Calculated properties

tetragonal ordered SrTi0.5Zr0.5O3 (I4/m)
functional: SevenNet-l3i5+D3(BJ) (machine-learned potential)
cell volume per atom: 13.0 Å3/atom

cubic Co2Zr (Fd-3m)
functional: GGA-PBE
cell volume per atom: 13.7 Å3/atom
experiment: volume = 13.89 Å³/atom (diffraction)

trigonal platinum ditelluride (P-3m1)
functional: PBE+D3(BJ)
cell volume per atom: 24.1 Å3/atom
experiment: volume = 24.43 Å³/atom (diffraction)

L12 MnPt3 (Pm-3m)
functional: DFT-LDA
cell volume per atom: 14.1 Å3/atom
experiment: volume = 14.83 Å³/atom (diffraction)

platinum, P = 5 GPa
functional: GFN1-xTB (tight binding)
cell volume per atom: 16.9 Å3/atom
experiment: Pt (Fm-3m) at ambient pressure: volume = 15.08 Å³/atom (diffraction)

quartz-type germanium dioxide
functional: GGA-PBE
cell volume per atom: 14.0 Å3/atom
experiment: volume = 13.54 Å³/atom (298 K, diffraction)

trigonal AlGaNAs (P3m1)
functional: SevenNet-l3i5 (machine-learned potential)
cell volume per atom: 17.1 Å3/atom

Na3NbS4 (I-43m)
functional: PET-OMat-S (machine-learned potential)
cell volume per atom: 23.4 Å3/atom

hexagonal NiFe5 (P-6m2)
functional: GGA-PBE
remark: not the ground state; doubtful
cell volume per atom: 10.5 Å3/atom

rhombohedral ordered In0.5Ga0.5AlO3 (R3)
functional: r2SCAN meta-GGA
cell volume per atom: 9.8 Å3/atom

Zn2SSe (P-4m2)
functional: DFT-LDA
cell volume per atom: 20.2 Å3/atom

tetragonal ordered Zn2Ge0.5Si0.5O4 (I-4)
functional: rigid-ion Morse (force field)
cell volume per atom: 11.7 Å3/atom

CuAu-I-type GaAs0.5Sb0.5
functional: GGA-PBEsol
cell volume per atom: 25.6 Å3/atom

cubic BeAu (P213)
functional: PET-MAD-S 1.6 (machine-learned potential)
cell volume per atom: 13.0 Å3/atom
experiment: volume = 12.71 Å³/atom (diffraction)

chalcopyrite CuInS2 (I-42d)
functional: GGA-PBEsol
cell volume per atom: 20.8 Å3/atom
experiment: volume = 21.20 Å³/atom (diffraction)

rhombohedral InBPAs (R3m)
functional: revPBE+D3
cell volume per atom: 19.2 Å3/atom